Calculated properties

Sn incorporated on the Ga sublattice (4-fold site) in monoclinic Ga4VO8 (C2/m, No. 12) (1 out of 8) was studied in r2SCAN meta-GGA, where its computed max. energy gap near EF equals 1.533 eV and its computed energy of the lowest unoccupied state relative to the highest occupied state equals 0.000 eV.
Within GGA-PBEsol, a neutral vacant O site (next to 1 Mn and 2 W) in huebnerite MnWO4 (24-atom simulation cell) is found to have a computed max. energy gap near EF of 0.299 eV and a computed energy of the lowest unoccupied state relative to the highest occupied state of 0.299 eV.
Within DSH, Ga incorporated on the Al sublattice (site 2 of 4) in orthorhombic ordered In0.2Al0.8P0.2As0.8 (Imm2, No. 44) (1 out of 20) is found to have a computed max. energy gap near EF of 2.258 eV and a computed energy of the lowest unoccupied state relative to the highest occupied state of 2.258 eV.
YSc7N8 (Fm-3m) was studied in r²SCAN+D3(BJ)-ATM, where its computed max. energy gap near EF equals 0.327 eV and its computed energy of the lowest unoccupied state relative to the highest occupied state equals 0.327 eV.
Hg substituting for Ag in chalcopyrite AgAlS2 (I-42d) (1 in 8) was studied in optPBE-vdW, where its computed max. energy gap near EF equals 1.273 eV and its computed energy of the lowest unoccupied state relative to the highest occupied state equals 0.000 eV. When undoped AgAlS2 (I-42d) is measured, the band gap is 3.13 eV (single crystal, room-temperature gap).
Within r²SCAN+D3(BJ), O substituting for N (site 2 of 2) in B5N4P (Imm2) (1 in 20) is found to have a computed max. energy gap near EF of 0.557 eV and a computed energy of the lowest unoccupied state relative to the highest occupied state of 0.000 eV.
Ti incorporated on the In sublattice in monoclinic In2GeSiO7 (Cm, No. 8) (1 out of 6) was studied in r2SCAN meta-GGA, where its computed max. energy gap near EF equals 3.371 eV and its computed energy of the lowest unoccupied state relative to the highest occupied state equals 0.000 eV.
Te incorporated on the Br sublattice in monoclinic Ba2HgO2Br2 (C2/m, No. 12) (1 out of 8) was studied in HSE06 hybrid DFT, where its computed max. energy gap near EF equals 2.251 eV, its computed energy of the lowest unoccupied state relative to the highest occupied state equals 1.178 eV, its net spin magnetic moment per cell equals 1 μB and its largest single-site spin moment (m_max) equals 0.585 μB.